wurtzite ZnS (space group P63mc), +1.2% biaxial strain in the (0001) plane
functional: PBE
volume: 21 Å³/atom
observed: unstrained ZnS (P63mc): volume = 19.81 Å³/atom (diffraction)

Ca2Zn5O7 (space group R3m)
functional: PBE
density: 4.442 g/cm³
mean distance to the nearest neighbour: 2.023 Å
lattice constant a: 3.394 Å
lattice constant c: 58.35 Å
mean distance from the Ca site to its 4 nearest neighbours: 2.190 Å

PdTiSi₂ (space group No. 26), biaxially strained by -0.5% in the (100) plane
functional: PET-OMat-S (machine-learned potential)
volume: 15 Å³/atom

NiPd₂CoGe₄ (space group No. 6), uniaxial [001] strain of -1.5%
functional: LDA
density of states within about 0.2 eV of the Fermi level: 0.317 states/eV per atom
energy relative to the unstrained cell: 1.240 meV/atom
uniaxial stress, positive in tension: -1.821 GPa